{"formula": "trigonal Pb₂CdBeS₄", "sg": "No. 156", "case": "on the lattice of Pb2CdBeSe4", "xc": "HSE", "conduction-band effective mass [m0]": 0.88}
{"formula": "tetragonal Gd₂Ni₂In", "sg": "No. 127", "xc": "PET-OMat-S (machine-learned potential)", "single-crystal elastic constant C44 [GPa]": 35.87, "isotropic Poisson ratio (VRH)": 0.318, "polycrystalline P-wave velocity [km/s]": 3.693, "transverse acoustic velocity v_T in polycrystalline form [km/s]": 1.909, "Debye temperature (elastic) [K]": 231.9}
{"formula": "InAl7As7P", "sg": "Cm", "case": "+3% biaxial strain in the (100) plane", "xc": "HSE", "calculated smallest direct gap [eV]": 2.034}
{"formula": "orthorhombic TiBr₂Cl", "sg": "No. 40", "xc": "HSE12", "calculated band gap [eV]": 0.00}
{"formula": "β-krypton difluoride", "xc": "HSE06+D3", "average volume per atom [Å3/atom]": 21.1}
{"formula": "C2H6Zn", "sg": "P21/c", "case": "at 2 GPa", "xc": "HSE06+D3", "calculated smallest direct gap [eV]": 5.683}
{"formula": "monoclinic Ni₃As₂Te₂", "sg": "No. 12", "xc": "r²SCAN", "mass density [g/cm³]": 7.817, "mean nearest-neighbour distance [angstrom]": 2.454, "lattice parameter along the a axis [angstrom]": 11.78, "lattice parameter b [angstrom]": 3.722, "c-axis lattice parameter [angstrom]": 6.563, "cell angle beta (conventional cell) [deg]": 120.9}
{"formula": "HgWF6", "sg": "R-3", "xc": "HSE06+BSE", "lowest direct exciton binding energy [eV]": 1.389, "lowest bright exciton energy [eV]": 0.516}
{"formula": "monoclinic copper germanium sulfide", "case": "-1% biaxial strain in the (100) plane", "xc": "HSE", "calculated band gap [eV]": 1.52, "measured": "unstrained Cu2GeS3 (Cc): band gap = 1.59 eV (exciton photoluminescence)"}
{"formula": "monoclinic MgMnCl₄", "sg": "No. 10", "xc": "r²SCAN+rVV10+SOC", "magnetic moment per atom [μB/atom]": 0.83}
{"formula": "Ba3FeTa2O9", "sg": "P-3m1", "case": "-3% biaxial strain in the (0001) plane", "xc": "r²SCAN", "remark": "doubtful: the run may have ended in a false, metastable or unconverged electronic or spin state", "electronic density of states near the Fermi level (within about 0.4 eV) [states/eV per atom]": 0.162, "electron spin polarization in an energy window around E_F [%]": -99.92}
{"formula": "hexagonal Pt₂Ga", "sg": "No. 194", "xc": "DFT-LDA", "E_form [eV per atom]": -0.51}
{"formula": "tetragonal Ru₂CoAl₃", "sg": "No. 123", "xc": "GGA-PBEsol", "average volume per atom [Å3/atom]": 12.6}
{"formula": "orthorhombic Zr₂TaNi₄Si₄", "sg": "No. 44", "xc": "MACE-MPA-0 (machine-learned potential)", "G_VRH [GPa]": 109.7, "Hill-averaged Young's modulus [GPa]": 272.7, "isotropic Poisson ratio (VRH)": 0.244, "polycrystalline P-wave velocity [km/s]": 6.482, "transverse acoustic velocity v_T in polycrystalline form [km/s]": 3.774, "Debye temperature (elastic) [K]": 518.0}
{"formula": "trigonal Lu₆O₆SeS₂", "sg": "No. 162", "xc": "r²SCAN", "E_form [eV per atom]": -3.44}
{"formula": "rhombohedral Au₂SnSb₂", "sg": "No. 166", "case": "-3% biaxial strain in the (0001) plane", "xc": "GGA-PBEsol", "electronic density of states near the Fermi level (within about 0.2 eV) [states/eV per atom]": 0.471, "E_strain [meV per atom]": 4.489, "average in-plane normal stress (+ tensile, − compressive) [GPa]": -1.110}
{"formula": "orthorhombic Hg₃STe₂", "sg": "No. 44", "xc": "PET-OMat-S (machine-learned potential)", "lowest zone-center optical phonon frequency (negative if imaginary) [cm⁻¹]": 19.44}
{"formula": "trigonal Ni₂Cu₇", "sg": "No. 162", "xc": "EAM (force field)", "bulk modulus [GPa]": 134}
{"formula": "tetragonal BaCu₂P₂", "sg": "No. 129", "case": "+3% biaxial strain in the (001) plane", "xc": "r²SCAN", "electronic density of states near the Fermi level (within about 0.2 eV) [states/eV per atom]": 0.417, "average in-plane normal stress (+ tensile, − compressive) [GPa]": 4.171}
{"formula": "Chevrel-phase UMo₆S₈", "case": "+1% biaxial strain in the (10-10) plane", "xc": "GGA-PBEsol", "remark": "doubtful: the result may have an error that comes from the set-up or the analysis", "highest spin magnetic moment among all atomic sites [μ_B]": 1.998}
{"formula": "orthorhombic In₂GaAlN₄", "sg": "No. 38", "case": "+1% uniaxial strain along [100]", "xc": "HSE", "longest center-to-vertex distance in the Ga coordination polyhedron [angstrom]": 1.977, "average lateral strain [%]": -0.282}
{"formula": "rhombohedral Sr₄IrAg₃", "sg": "No. 166", "xc": "GGA-PBEsol", "lowest zone-center optical phonon frequency (negative if imaginary) [cm⁻¹]": 46.09}
{"formula": "C15 HfFe₂", "xc": "HSE", "bulk modulus [GPa]": 144}
{"formula": "hexagonal zirconium diselenide (ZrSe₂)", "sg": "No. 186", "xc": "r²SCAN+D3(BJ)", "average volume per atom [Å3/atom]": 25.9}